Simulation summary

Co3Ge2 (P-6m2) by DFT (LDA) → electronic density of states near the Fermi level (within about 0.2 eV) 1.049 states/eV per atom, spin polarization near EF -32.60 %, highest spin magnetic moment among all atomic sites 0.611 μB
ordered AlP0.75As0.25 (Amm2) by HSE06@PBE → calculated min. direct gap 2.136 eV
TiWO5 (Amm2), -4.5% biaxial strain in (100), no Poisson relaxation by DFT-PBE → electronic density of states near the Fermi level (within about 0.2 eV) 0.101 states/eV per atom, E(ε) − E(0) 94.58 meV/atom, mean in-plane stress (negative in compression) -28.15 GPa
nevskite (BiSe) (P-3m1), -1.6% biaxial strain in the (0001) plane by GFN1-xTB (tight binding) → cell volume per atom 26.4 Å^3/atom; vs experimental value: unstrained BiSe (Fm-3m): volume 26.87 Å³/atom (diffraction)
orthorhombic InS, external pressure of 1 GPa by DFT (r2SCAN) → calculated electronic band gap 1.04 eV; vs experimental value: InS (Pnnm) at ambient pressure: band gap 1.9 eV (single crystal, 300 K, optical measurements)
PtAl2 (Fm-3m), fixed PtIn2 cell by LDA (VWN) → electronic density of states near the Fermi level (within about 0.2 eV) 0.456 states/eV per atom, mean Fermi speed 9.210 10⁵ m/s
Pt3Se4Te2 (P-3m1), ε_biax = -0.75% in the (0001) plane by PBE+D3(BJ) (remark: doubtful: the k-mesh, or the interpolation on it, may be too coarse) → electronic density of states near the Fermi level (within about 0.2 eV) 0.312 states/eV per atom
SnGe2S3 (I4/mmm) by DFT-PBE (remark: doubtful: so small a gap may close between the k-points) → calculated electronic band gap 0.03 eV
Au5Ag6In3 (P3m1), -2.25% biaxial strain in (0001), no Poisson relaxation by DFT-PBEsol (remark: doubtful) → E(ε) − E(0) 14.66 meV/atom
ordered In0.75Al0.25N (Pmm2) by DFT-PBE → cell volume per atom 14.6 Å^3/atom
GaP (P63/mmc) by GFN1-xTB (tight binding) → incompressibility 77 GPa; vs experimental value: GaP (cubic, F-43m): bulk modulus 89 GPa
GaAlO3 (Cm), ε_biax = +1.5% in the (001) plane by SevenNet-l3i5 (machine-learned potential) → cell volume per atom 10.5 Å^3/atom
Mn2O3 (Cmcm) by PW91 (remark: doubtful: it includes the strain energy of another functional's geometry) → formation energy from the elements -1.49 eV per atom; vs experimental value: Mn2O3 (cubic, Ia-3): formation enthalpy -959 kJ/mol
ordered GaTe0.25Se0.75 (P3m1), external pressure of 3 GPa by PBE+D3(BJ) → harmonic average of the effective mass of holes over crystal directions 0.147 mₑ
ordered ZnS0.5Se0.5 (P-4m2), ε_biax = +1% in the (001) plane by DFT (LDA) → cell volume per atom 20.1 Å^3/atom
infinite-layer CaCoO2 (P4/mmm) by hybrid DFT (HSE06) → magnetization M 0.67 μ_B/atom